Calculated properties

According to LDA, a (11$\bar{2}$0)-oriented CoAg surface [P$\bar{6}$m2, hexagonal] (t$_{film}$ = 4.1 Å) has a work function φ of 4.70 eV. According to PBEsol, the (010) surface of PtZnGa2Al2 [R3m] (4.2 Å film) has a work function φ of 4.40 eV. According to PBEsol, a (100)-oriented Co$_2$HfSi$_2$ surface [I4/mmm, tetragonal] (t$_{film}$ = 7.4 Å) has a work function φ of 4.67 eV. According to WC, a (110)-oriented B2 GaCo surface (t$_{film}$ = 4.1 Å) has a work function φ of 4.73 eV. According to vdW-DF, a (110)-oriented B2 TiCo surface (t$_{film}$ = 4.2 Å) has a work function φ of 3.59 eV. According to r2SCAN+rVV10, a (100) film of CoAl6 (about 9 Å thick ({310} on the underlying cubic axes), with Cu for the outermost Al) has a work function φ of 4.57 eV. At the LDA level, a (001)-oriented ZrPtSi surface [Pnma, orthorhombic] (t$_{film}$ = 7.5 Å) shows a work function φ of 3.81 eV. According to PBE, a (100)-oriented TiVO$_4$ surface [I$\bar{4}$m2, tetragonal] (t$_{film}$ = 7.5 Å) has a work function φ of 4.65 eV. According to PBE, a (010)-oriented TiVCo$_2$Si$_2$ surface [P2$_1$/m, monoclinic] (t$_{film}$ = 7.3 Å) has a work function φ of 4.55 eV. At the LDA level, a (100)-oriented MnGaSn surface [P4/nmm, tetragonal] (t$_{film}$ = 4.0 Å) shows a work function φ of 4.55 eV. According to PBEsol, the (110) surface of W6C5 [C2/m] (8.7 Å film) has a work function φ of 4.45 eV. According to PBE, a film, in (111) orientation, of platinum (t ≈ 12 Å, outermost Pt atoms replaced with Ni) has a work function φ of 4.83 eV. At the PW91 level, a (001) film of TiC (about 9 Å thick, with Mo for the outermost Ti) shows a work function φ of 3.93 eV. At the r2SCAN+rVV10 level, a 2D sheet of carbon [R$\bar{3}$m, rhombohedral] (1-layer-thick film) shows a work function φ of 4.31 eV. Experiment gives C (graphene monolayer, P63/mmc) a work function of 4.47 eV (monolayer, UPS). According to PBE, a (11$\bar{2}$0)-oriented tantalum hemicarbide surface [R$\bar{3}$m, rhombohedral] (t$_{film}$ = 4.6 Å) has a work function φ of 3.38 eV. According to PBEsol, a (010)-oriented Ru$_2$PAs surface [Pmc2$_1$, orthorhombic] (t$_{film}$ = 19.5 Å) has a work function φ of 4.07 eV. According to PBE, the (11-20) surface of WMoSb2 [P-6m2] (5.4 Å film) has a work function φ of 4.18 eV. According to WC, a (010)-oriented WMo surface [Cmmm, orthorhombic] (t$_{film}$ = 9.0 Å) has a work function φ of 5.00 eV. According to BLYP, the (100) surface of CoNiAl2 [Pmma] (4.0 Å film) has a work function φ of 4.06 eV. At the PBEsol level, a (100)-oriented W$_2$MoSi$_6$ surface [C2/m, monoclinic] (t$_{film}$ = 11.7 Å) shows a work function φ of 4.51 eV. At the WC level, a (101)-oriented CuAl2-type AgIn$_2$ surface (t$_{film}$ = 8.9 Å) shows a work function φ of 3.85 eV. At the PBEsol level, the (100) surface of HfVO4 [Cmmm] (9.8 Å film) shows a work function φ of 6.26 eV. According to MS2, a sheet of 2H-TaS2 [P63/mmc] (1 layer) has a work function φ of 6.06 eV. As measured, TaS2 (P63/mmc) has a work function of 5.6 eV. According to r2SCAN+SOC, a (110)-oriented HfZrC$_2$ surface [P4/mmm, tetragonal] (t$_{film}$ = 9.4 Å) has a work function φ of 3.97 eV.